crystal  symmetry  case  observed  method  volume [Å³ per atom]
C4 Eu1 Ir4  P42/nmc, tetragonal  -  -  PBE+U  15.1
sillimanite (Al2SiO5)  -  -  volume 10.38 Å³/atom (298 K, diffraction)  PBEsol  10.5
Cu3TaAs2I2  Cmm2  at 1.5 GPa  -  PET-MAD-S 1.6 (machine-learned potential)  24.2
Co1 Mn1 Ni2  Pmmm, orthorhombic  -0.5% uniaxial strain along [001]  -  MEAM (force field)  11.3
La2WO6  I-42m  +2% biaxial strain in the (001) plane  unstrained La2WO6 (Pmn21): volume 15.04 Å³/atom (298 K, diffraction)  PBEsol  16.6
ordered Ba0.5Ca0.5TiO3  R3m, rhombohedral  -  -  PBE  12.7
Nb1 O4 Ti1  R-3m, rhombohedral  -  -  PBE  10.0
Au6 Sb1 Sn1  Pmm2, orthorhombic  -  -  PET-MAD-S 1.6 (machine-learned potential)  19.7
spinel Co3S4  -  -  volume 14.91 Å³/atom (diffraction)  PBE  14.3
Ag5 In3 O4  Cm, monoclinic  -  -  PBEsol  18.5
Co2 Rh1  P-6m2, hexagonal  -1% uniaxial strain along [0001]  -  MACE-MPA-0 (machine-learned potential)  12.3
Al1 O6 Sb2 Sc1  Pmm2, orthorhombic  -  -  rev-vdW-DF2  12.8